Simulation summary

When LaNi5Ge3 (space group Cmcm) is calculated with PBEsol, the E_form is -0.56 eV atom⁻¹. When Si at the P position in β-CdP2 is calculated with the study of a defect (r²SCAN, against HSE06's band edges), the ΔH_f of the defect at E_F = E_VBM + E_g/2 in its most favorable growth limit is 1.18 eV. We ran PBEsol on Sc2Rh6P (space group Fm-3m) and found that its modulus of rigidity (G) is 67 GPa and its elastic modulus is 181 GPa. We ran HSE06 on Cs2SnTe5 (space group I4/mcm) and found that its calculated band gap E_g is 1.26 eV. When Zn3(BO3)(PO4) (space group Pna21) is calculated with r²SCAN, the mean atomic volume is 10.6 Å3/atom. Experiment gives Zn3(BO3)(PO4) (Cm) a volume of 10.90 Å³/atom (diffraction). When Ge2Te (space group Cmcm) is calculated with r²SCAN+D4, the ρ_calc is 5.39 g/cc, the formation energy with respect to competing phases is 46 meV/atom and the N(E_F) is 0.10 per eV per atom. When the (101) surface of Tb5SiSe5 (space group C2/m) is calculated with r²SCAN+rVV10, the surface energy per unit area is 0.80 J/m2. When inverse trirutile Cr2WO6 (space group P42/mnm) is calculated with r²SCAN, the ρ_calc is 6.85 g/cc, the formation energy with respect to competing phases is -14 meV/atom and the cohesive energy per atom is 5.95 eV atom⁻¹. Experimentally, Cr2WO6 (P42/mnm) has a density of 6680 kg/m³. When TiS (space group P-6m2) is calculated with r²SCAN, the E_form is -1.65 eV atom⁻¹. In experiments on TiS (NiAs type, P63/mmc), the formation enthalpy is -271.96 kJ/mol, or -1.4093 eV/atom (298 K). When Ba15PbHf4Ti12O48 (space group Cm) is calculated with HSE06, the calculated band gap E_g is 4.28 eV. We ran r²SCAN on the Ca3Pd2Cu (100) surface (space group Pnma) and found that its work function is 2.63 eV. When La18Mn8SiSb36 (space group C2) is calculated with r²SCAN, the net magnetic moment μ is 0.00 μB/atom. We ran r²SCAN+U on Ga2VO4 (space group Imma) and found that its calculated band gap E_g is 0.00 eV. We ran r²SCAN+U on Ni8GaB15O32 (space group P1) and found that its ρ_calc is 4.57 g/cc and its formation energy with respect to competing phases is 35 meV/atom. We ran r²SCAN on interstitial C in Ti4Ta2C5 (space group C2/m) and found that its interstitial carbon binding energy is 1.09 eV, its V(host + one C atom) − V(host) is -0.5 Å3 and its change in total magnetization of the cell upon insertion of one C atom is 0.00 μB. When MoB3 (space group R-3m) is calculated with PBEsol, the E_form is -0.35 eV atom⁻¹. When Ba2P2S6 (space group P21/c) is calculated with an optimally tuned hybrid (PBE-based, with a spin-orbit correction), the min. direct gap minus E_g (optimally tuned hybrid DFT) is 0.00 eV. When Ba2Cd(BO3)2 (space group C2/m) (start: r²SCAN) is calculated with GW (G0W0 from r²SCAN), the calculated band gap E_g is 5.88 eV. We ran the study of a defect (r²SCAN, against HSE06's band edges) on an O vacancy in cubic BaSnO3 and found that its ΔH_f of the defect at E_F = E_VBM + E_g/2 in its most favorable growth limit is -1.15 eV. When La3AlO6 (space group Cmc21) is calculated with r²SCAN, the ρ_calc is 5.77 g/cc, the formation energy with respect to competing phases is 22 meV/atom and the cohesive energy per atom is 6.87 eV atom⁻¹. When CdSnGeAsP (space group P1) is calculated with r²SCAN, the mean atomic volume is 24.1 Å3/atom. When Ba4CoNbO8 (space group Cmmm) is calculated with r²SCAN, the incompressibility is 99 GPa. We ran r²SCAN on Lu2BiO2 (space group I4/mmm) and found that its E_form is -2.87 eV atom⁻¹. When wurtz-stannite Cu2ZnSiS4 is calculated with HSE06, the calculated smallest direct band-gap energy E_g,dir is 2.72 eV. In experiments on it, the smallest direct gap is 3.39 eV (wurtz-stannite, single crystal, E perpendicular to c, extrapolated to 0 K, piezoreflectance).